the Nb-Cu compound NbCu3 (Fm-3m, no. 225) was studied in MACE-MPA-0 (machine-learned potential), where its bulk modulus B equals 175 GPa.
Within r2SCAN meta-GGA, Zn7CuO8 (zinc copper oxide) (P4/mmm, no. 123) is found to have a bulk modulus B of 194 GPa.
Within SevenNet-l3i5 (machine-learned potential), the Zr-Ti-Zn-Ag compound Zr4Ti4ZnAg3 (I4mm, no. 107) is found to have a bulk modulus B of 106 GPa.
TaP (tantalum phosphide) (Fm-3m, no. 225) was studied in SOGGA11, where its bulk modulus B equals 171 GPa. As measured, TaP (I41md) has a bulk modulus of 225 GPa (synchrotron XRD in a diamond anvil cell).
Within MACE-MPA-0 (machine-learned potential), In5Te6 (C2/m) is found to have a bulk modulus B of 29 GPa.
Within PET-OMat-S (machine-learned potential), MnNiGe4 (manganese nickel germanide) (P4/mmm, no. 123) is found to have a bulk modulus B of 111 GPa.
Bi2InGaC2O2 (P3m1, no. 156) was studied in DFT (PBEsol), where its bulk modulus B equals 127 GPa.
HfTi2N2 (Immm) was studied in DFT (PBEsol), where its bulk modulus B equals 213 GPa.
InAlPSb (P3m1) was studied in SevenNet-l3i5 (machine-learned potential), where its bulk modulus B equals 49 GPa.
Within PET-OMAD-S (machine-learned potential), BeHgGe2As4 (P1, no. 1) is found to have a bulk modulus B of 64 GPa.
V2MoTiN4 (P-6m2) was studied in HSE06 hybrid DFT, where its bulk modulus B equals 352 GPa.
Within DFT (PBEsol), the Mn-Ir-Ni-Al compound MnIrNiAl (Pmmm, no. 47) is found to have a bulk modulus B of 206 GPa.
the Sc-Zr-Cd compound Sc4ZrCd5 (P4/mmm, no. 123) was studied in PET-OMAD-S (machine-learned potential), where its bulk modulus B equals 75 GPa.
Within MACE-MPA-0 (machine-learned potential), Ba4GaTaO8 (barium gallium tantalum oxide) (Cmmm, no. 65) is found to have a bulk modulus B of 94 GPa.
U2PN2 (P-3m1, no. 164) was studied in SevenNet-0 (machine-learned potential), where its bulk modulus B equals 143 GPa.
Within PET-OMat-S (machine-learned potential), the Ba-Mg compound Ba5Mg (C2/m, no. 12) is found to have a bulk modulus B of 9 GPa.
the Y-Ru-Ni-Ga compound YRu2NiGa4 (R-3m, no. 166) (fixed YCo2NiGa4 cell) was studied in DFT (PBEsol), where its bulk modulus B equals 175 GPa.
Zr3TiSb2As2 (P-6m2) (P3m1 order with 15% unlike pairs) was studied in PET-MAD-S 1.6 (machine-learned potential), where its bulk modulus B equals 103 GPa.
NaAlSiSe4 (I-4) was studied in SevenNet-0 (machine-learned potential), where its bulk modulus B equals 23 GPa.
Within DFT (PBEsol), Y4SnAsS2 (P2/m, no. 10) (fixed Y4SnSbS2 cell) is found to have a bulk modulus B of 65 GPa.
Within HSE06 hybrid DFT, Ti2MoSi2 (titanium molybdenum silicide) (P4/mbm, no. 127) is found to have a bulk modulus B of 191 GPa.
Within PET-MAD-S 1.6+D3(BJ) (machine-learned potential), Be2HgZn2Te5 (beryllium mercury zinc telluride) (I-4m2, no. 119) is found to have a bulk modulus B of 51 GPa.
CS2 (P4_2/mnm, no. 136) was studied in optB86b-vdW, where its bulk modulus B equals 6 GPa.
CaFeCoC2 (I-4m2) was studied in HISS, where its bulk modulus B equals 151 GPa.